Calculated properties

[PET-OMat-S (machine-learned potential)] InP, uniaxial strain ∥ [001]: -1.5%: ΔE vs. the undeformed cell = 0.886 meV atom⁻¹, σ_uniaxial (tensile > 0) = -0.735 GPa
[HSE06@PBE] Tl2CdCl4 (I4/mmm): theoretical energy gap = 3.90 eV
[DFT-PBEsol] Ca2AsI (R-3m): volume = 29.9 Å3/atom; vs lab value: volume 31.10 Å³/atom (diffraction)
[DFT-PBE] ScN (Fm-3m), cell parameters taken from TiN: theoretical energy gap = 0.00 eV; vs lab value: unstrained ScN (Fm-3m): band gap 0.9 eV
[PBE+D4] Mg3Sb2 (P-3m1), under 4 GPa (remark: doubtful: the gap is so narrow that the bands may be crossed or inverted): theoretical energy gap = 0.14 eV; vs lab value: Mg3Sb2 (P-3m1) at ambient pressure: band gap 0.82 eV (0 K)
[DFT-PBEsol] AuNaTe (P63/mmc): lattice constant a = 4.630 Å, c lattice constant = 8.412 Å, D_calc = 7.392 g/cm^3, average nearest-neighbour interatomic distance = 2.916 Å; vs lab value: a = 4.567, c = 8.483 Å (diffraction)
[DFT-PBEsol] PdTe2 (P-3m1): resistivity–mean free path product in the basal plane = 12.07 10⁻¹⁶ Ω m², (ρλ)_c = 13.47 10⁻¹⁶ Ω m²
[PET-OMat-S (machine-learned potential)] nickeline (NiAs) (P63/mmc), biaxially strained by +1% in the (11-20) plane: ΔE vs. the undeformed cell = 1.454 meV atom⁻¹, ⟨σ∥⟩ (tension positive) = 1.573 GPa
[DFT-r2SCAN] PtGeO2 (R-3m): formation energy from the elements = -0.72 eV/atom
[optB88-vdW] anti-CdI2-type Ta2C: volume = 14.0 Å3/atom; vs lab value: volume 13.77 Å³/atom (293 K, diffraction)
[optB88-vdW] half-Heusler ZnLiP: volume = 16.1 Å3/atom; vs lab value: volume 16.08 Å³/atom (diffraction)
[DFT (LDA)] Cd2SSe (P3m1): volume = 25.6 Å3/atom
[DFT-PBE] WCuAgTi (P4mm): average DOS within approximately ±0.2 eV of the Fermi level = 0.807 states/eV per atom, average electron speed at the Fermi level = 3.134 10⁵ m/s, spin polarization near EF = -6.96 %
[DFT-r2SCAN] VTa2N3 (P-6): formation energy from the elements = -1.24 eV/atom
[DFT-r2SCAN] ZnCa2N2 (I4/mmm), under 8 GPa: theoretical smallest direct gap = 1.387 eV; vs lab value: ZnCa2N2 (crystalline ZnCa2N2, I4/mmm) at ambient pressure: smallest direct gap 1.9 eV (powder)
[PET-OMAD-S (machine-learned potential)] ordered CsI0.75Br0.25 (Im-3m): formation energy from the elements = -1.71 eV/atom